DFT results

## Ba1 Cd1 Sb2 Sr1 in #36
r²SCAN+rVV10 results
remark: without LO-TO splitting
maximum zone-center phonon frequency (no LO-TO splitting): 156 cm⁻¹

## P4 Ru1 Si4 in #1
r²SCAN+rVV10 results
remark: without LO-TO splitting
maximum zone-center phonon frequency (no LO-TO splitting): 526 cm⁻¹

## Rb2W2O7 in P21/c
r2SCAN meta-GGA results
remark: without LO-TO splitting
maximum zone-center phonon frequency (no LO-TO splitting): 913 cm⁻¹

## sodium pertechnetate in #125
r2SCAN meta-GGA results
remark: without LO-TO splitting
maximum zone-center phonon frequency (no LO-TO splitting): 950 cm⁻¹

## Br1 Cs2 I3 in #12
r²SCAN+rVV10 results
remark: without LO-TO splitting
maximum zone-center phonon frequency (no LO-TO splitting): 150 cm⁻¹

## SbAsF6 in Fdd2
r2SCAN meta-GGA results
remark: without LO-TO splitting
maximum zone-center phonon frequency (no LO-TO splitting): 701 cm⁻¹

## LiMoO3F in C2/m
HSE06 hybrid DFT results
remark: without LO-TO splitting
maximum zone-center phonon frequency (no LO-TO splitting): 1056 cm⁻¹

## orthorhombic perovskite yttrium scandate
r2SCAN meta-GGA results
remark: without LO-TO splitting
maximum zone-center phonon frequency (no LO-TO splitting): 666 cm⁻¹

## BaSnP2Se6 in P21
r²SCAN+rVV10 results
remark: without LO-TO splitting
maximum zone-center phonon frequency (no LO-TO splitting): 479 cm⁻¹

## F6 Li1 Rb2 Sc1 in #123
r2SCAN meta-GGA results
remark: without LO-TO splitting
maximum zone-center phonon frequency (no LO-TO splitting): 511 cm⁻¹

## CdAu2Se4 in P-4
r²SCAN+rVV10 results
remark: without LO-TO splitting
maximum zone-center phonon frequency (no LO-TO splitting): 227 cm⁻¹

## LiLa2SbO6 in P21/c
r2SCAN meta-GGA results
remark: without LO-TO splitting
maximum zone-center phonon frequency (no LO-TO splitting): 660 cm⁻¹

## sodium hexafluoroantimonate in #148
r2SCAN meta-GGA results
remark: without LO-TO splitting
maximum zone-center phonon frequency (no LO-TO splitting): 653 cm⁻¹

## BaZrB2O6 in Pmn21
r2SCAN meta-GGA results
remark: without LO-TO splitting
maximum zone-center phonon frequency (no LO-TO splitting): 1452 cm⁻¹

## chalcopyrite copper gallium sulfide
r²SCAN+rVV10 results
remark: without LO-TO splitting
maximum zone-center phonon frequency (no LO-TO splitting): 367 cm⁻¹
lab value: highest zone-centre phonon 372 cm⁻¹ (chalcopyrite, Raman spectroscopy)

## LuCuS2 in R3m
r2SCAN meta-GGA results
remark: without LO-TO splitting
maximum zone-center phonon frequency (no LO-TO splitting): 358 cm⁻¹

## F2 Mo1 O6 Zr2 in #35
r²SCAN+rVV10 results
remark: without LO-TO splitting
maximum zone-center phonon frequency (no LO-TO splitting): 910 cm⁻¹

## F4 Sr1 Tl2 in #139
HSE06 hybrid DFT results
remark: without LO-TO splitting
maximum zone-center phonon frequency (no LO-TO splitting): 337 cm⁻¹

## tetragonal CsAuBr3 perovskite
r²SCAN+rVV10 results
remark: without LO-TO splitting
maximum zone-center phonon frequency (no LO-TO splitting): 235 cm⁻¹

## F3 Hg1 Rb1 in #140
r2SCAN meta-GGA results
remark: without LO-TO splitting
maximum zone-center phonon frequency (no LO-TO splitting): 446 cm⁻¹

## NdTiNbO6 in Pna21
r2SCAN meta-GGA results
remark: without LO-TO splitting
maximum zone-center phonon frequency (no LO-TO splitting): 857 cm⁻¹

## Cs2W2O7 in P21/c
r2SCAN meta-GGA results
remark: without LO-TO splitting
maximum zone-center phonon frequency (no LO-TO splitting): 963 cm⁻¹

## copper niobium selenide in #121
r²SCAN+rVV10 results
remark: without LO-TO splitting
maximum zone-center phonon frequency (no LO-TO splitting): 293 cm⁻¹

## Ba2 Ca1 F6 in #189
r2SCAN meta-GGA results
remark: without LO-TO splitting
maximum zone-center phonon frequency (no LO-TO splitting): 377 cm⁻¹